Computed values

At the hybrid DFT (HSE06) level, cubic strontium titanium oxide shows a computed energy band gap of 3.19 eV. When it is measured, the band gap is 3.2 eV (298 K). According to DFT (r2SCAN), C1 O6 Si2 (space group C2) (under uniaxial strain of +2% in the [010] direction, other dimensions fixed) has a computed energy band gap of 6.67 eV. At the DFT (PBE) level, BST 50/50 (BaSrTi2O6) (space group Amm2) shows a computed energy band gap of 2.06 eV. Measurements on BaSrTi2O6 (alloy, Pm-3m) find a band gap of 3.46 eV (film, optical absorption edge). According to WC, B2 VRu (space group Pm-3m) ((001) biaxial strain, ε∥ = +2%, ε⊥ = 0) has a computed energy band gap of 0.00 eV. In the lab, unstrained VRu (CsCl type, Pm-3m) shows a band gap of 0 eV (a metal, no gap). At the WC level, cubic strontium hafnium oxide (space group Pm-3m) (P = 8 GPa) shows a computed energy band gap of 3.77 eV. In experiments on SrHfO3 (cubic perovskite, Pm-3m) at ambient pressure, the band gap is 6.1 eV. At the hybrid DFT (HSE06) level, As3 B1 Ga2 (space group P3m1) shows a computed energy band gap of 0.83 eV. According to PBE+D3(BJ), ordered GaTe0.25Se0.75 (space group P-3m1) (P-3m1-ordered, unlike-pair fraction 17%) has a computed energy band gap of 0.45 eV. According to GW (G₀W₀@PBE), CdSnGe2O7 (space group C2) has a computed energy band gap of 3.72 eV. At the DFT (PBEsol) level, Ag6 In1 Si1 (space group P4/mmm) ((001) biaxial strain, ε∥ = +1.5%, ε⊥ = 0) shows a computed energy band gap of 0.00 eV. According to DFT (r2SCAN), C2 Ge1 Si2 Sn1 (space group Imm2) (+1% [010] uniaxial strain) has a computed energy band gap of 0.00 eV. At the DFT (PBEsol) level, Cu (space group Im-3m) (at 9 GPa) shows a computed energy band gap of 0.00 eV. As measured, Cu (phase not stated) at ambient pressure has a band gap of 0 eV (a metal, no gap). According to HSE06@PBE, Ga4 Mg1 O8 Zn1 (space group F-43m) ((110) biaxial strain, ε = +2.4%) has a computed energy band gap of 3.89 eV. Experiment gives unstrained Zn0.5Mg0.5Ga2O4 (alloy, spinel, Fd-3m) an optical gap of 4.75 eV (single crystal, 298 K, direct, from α² extrapolation, optical absorption). According to hybrid DFT (HSE06), tetragonal perovskite barium titanium oxide has a computed energy band gap of 3.18 eV. In the lab, it shows a band gap of 3.3 eV (n-type). According to WC, Co1 Ru11 (space group Pmm2) has a computed energy band gap of 0.00 eV. At the WC level, Ru4Ge3C (space group R3) (+0.5% uniaxial strain along [0001]) (remark: doubtful: the gap is so narrow that the bands may be crossed or inverted) shows a computed energy band gap of 0.06 eV. According to rev-vdW-DF2, Cd1 Se1 Te1 Zn1 (space group Pmm2) ((001) biaxial strain, ε = +1%) has a computed energy band gap of 0.39 eV. According to HSE06@PBE, ordered MoS1.75Se0.25 (space group Cm) has a computed energy band gap of 1.36 eV. At the DFT (r2SCAN) level, ordered W0.75Mo0.25O3 (space group P4) ((001) biaxial strain, ε = -1.5%) shows a computed energy band gap of 1.16 eV. At the HSEsol level, Ba2ZrSnO6 (space group Fm-3m) (on the lattice of Ba2TiSnO6) shows a computed energy band gap of 6.42 eV. Experiment gives unstrained BaZr0.5Sn0.5O3 (alloy, Pm-3m) a band gap of 4.2 eV (UV-vis diffuse reflectance at room temperature). According to HSEsol, Cl2 I1 K3 (space group P-6m2) (P = 6 GPa) has a computed energy band gap of 4.47 eV. At the hybrid DFT (HSE06) level, NaLaZr2O6 (space group Imm2) shows a computed energy band gap of 5.29 eV. At the PBE+D4 level, rock-salt CsBr (space group Fm-3m) (-3% biaxial strain in the (001) plane) shows a computed energy band gap of 4.46 eV. As measured, unstrained CsBr (Pm-3m) has a band gap of 7.3 eV. At the PBE0 level, ordered Au2S0.5Se0.5 (space group Amm2) shows a computed energy band gap of 1.71 eV. At the GW (G₀W₀@PBE) level, ordered Mg0.5Zn0.5O (space group P-4m2) shows a computed energy band gap of 3.50 eV. As measured, Mg0.5Zn0.5O (alloy, P63mc) has a band gap of 4.5 eV (film).